CoSb6Te2 [P-62m]; PET-OMat-S (machine-learned potential) (remark: without LO-TO splitting); highest optical phonon frequency at Γ 138 cm⁻¹
InGaN2 [P3m1], at 3 GPa; DFT-PBEsol (remark: without LO-TO splitting); highest optical phonon frequency at Γ 663 cm⁻¹
Ga2PAs [P3m1]; DFT-PBE (remark: without LO-TO splitting); highest optical phonon frequency at Γ 353 cm⁻¹
trigonal Al3As2Sb [P3m1], +1.5% biaxial strain in the (10-10) plane; DFT-r2SCAN (remark: without LO-TO splitting); highest optical phonon frequency at Γ 363 cm⁻¹
cubic Cs4SeS4 [P-43m], +4.5% biaxial strain in the (111) plane, other dimensions held; DFT-PBEsol (remark: without LO-TO splitting); highest optical phonon frequency at Γ 270 cm⁻¹
tetragonal scandium orthophosphate [I-4], +1.6% biaxial strain in the (001) plane; DFT-PBE (remark: without LO-TO splitting); highest optical phonon frequency at Γ 1052 cm⁻¹
tetragonal Pb3In2O6 [I4/mmm]; SevenNet-l3i5 (machine-learned potential) (remark: without LO-TO splitting); highest optical phonon frequency at Γ 549 cm⁻¹
rhombohedral CdTi2GeO6 [R3]; SevenNet-l3i5 (machine-learned potential) (remark: without LO-TO splitting); highest optical phonon frequency at Γ 651 cm⁻¹
inverse perovskite La3InO; MACE-MPA-0 (machine-learned potential) (remark: without LO-TO splitting); highest optical phonon frequency at Γ 243 cm⁻¹
rhombohedral ordered MgS0.8Se0.2 [R3m]; DFT-PBE (remark: without LO-TO splitting); highest optical phonon frequency at Γ 395 cm⁻¹
rhombohedral CdCuS2 [R3m]; DFT-PBE (remark: without LO-TO splitting); highest optical phonon frequency at Γ 298 cm⁻¹
kotulskite (PdTe) [P63/mmc]; DFT-PBEsol (remark: without LO-TO splitting); highest optical phonon frequency at Γ 186 cm⁻¹
rhombohedral ordered CdSe0.5Te0.5 [R3m], -2.4% biaxial strain in the (0001) plane; PET-OMat-S+D3(BJ) (machine-learned potential) (remark: without LO-TO splitting); highest optical phonon frequency at Γ 181 cm⁻¹
rhombohedral lutetium(III) oxide [R-3c]; DFT-PBEsol (remark: without LO-TO splitting); highest optical phonon frequency at Γ 603 cm⁻¹; vs expt.: Lu2O3 (Ia-3): highest zone-centre phonon 612 cm⁻¹ (Raman)
delta-vanadium mononitride; DFT-r2SCAN (remark: without LO-TO splitting); highest optical phonon frequency at Γ 381 cm⁻¹
B2 AuLi; DFT-PBE (remark: without LO-TO splitting); highest optical phonon frequency at Γ 320 cm⁻¹
cubic MgIr2Al [Fm-3m], on the lattice of MgIr2Si; DFT-PBEsol (remark: without LO-TO splitting); highest optical phonon frequency at Γ 389 cm⁻¹
CsPbClBr2 [P4/mmm]; DFT (LDA) (remark: without LO-TO splitting); highest optical phonon frequency at Γ 149 cm⁻¹
sulvanite-type copper vanadium telluride [P-43m]; DFT-PBEsol (remark: without LO-TO splitting); highest optical phonon frequency at Γ 288 cm⁻¹
carbon, atomically thin sheet, +2.4% biaxial strain in its plane; DFT-PBEsol (remark: without LO-TO splitting); highest optical phonon frequency at Γ 1447 cm⁻¹
hexagonal Na2AgSn [P63/mmc]; MACE-MPA-0 (machine-learned potential) (remark: without LO-TO splitting); highest optical phonon frequency at Γ 164 cm⁻¹
chalcopyrite AgAlS2 [I-42d]; DFT-PBEsol (remark: without LO-TO splitting); highest optical phonon frequency at Γ 435 cm⁻¹
orthorhombic lithium indium sulfide, +2.25% shear strain between [100] and [010]; DFT-PBE (remark: without LO-TO splitting); highest optical phonon frequency at Γ 361 cm⁻¹; vs expt.: LiInS2 (Pna21): highest zone-centre phonon 400 cm⁻¹ (at room temperature, by infrared reflectivity, on a single crystal)
hexagonal-diamond germanium [P63/mmc]; DFT-PBEsol (remark: without LO-TO splitting); highest optical phonon frequency at Γ 286 cm⁻¹; vs expt.: highest zone-centre phonon 299 cm⁻¹ (4-layer polytype, powder, Raman)
rhombohedral ordered Hf0.5Ti0.5N [R3m]; PET-MAD-S 1.6 (machine-learned potential) (remark: without LO-TO splitting); highest optical phonon frequency at Γ 531 cm⁻¹
tetragonal Be12Ni [I4/mmm]; PET-OMat-S (machine-learned potential) (remark: without LO-TO splitting); highest optical phonon frequency at Γ 885 cm⁻¹
monoclinic Ag3Cu3Sn2 [Pm]; PET-OMat-S (machine-learned potential) (remark: without LO-TO splitting); highest optical phonon frequency at Γ 182 cm⁻¹
tetragonal Ni5Mg4Ga [P4/m]; PET-OMat-S (machine-learned potential) (remark: without LO-TO splitting); highest optical phonon frequency at Γ 325 cm⁻¹
tetragonal BaZnCd2O4 [P4/mmm]; MACE-MPA-0 (machine-learned potential) (remark: without LO-TO splitting); highest optical phonon frequency at Γ 556 cm⁻¹
In4P2AsSb [R3m]; DFT-PBEsol (remark: without LO-TO splitting); highest optical phonon frequency at Γ 309 cm⁻¹
V2NbTa2C5 [Imm2]; PET-OMAD-S (machine-learned potential) (remark: without LO-TO splitting); highest optical phonon frequency at Γ 672 cm⁻¹
cubic lead zirconium oxide; DFT-PBE (remark: without LO-TO splitting); highest optical phonon frequency at Γ 520 cm⁻¹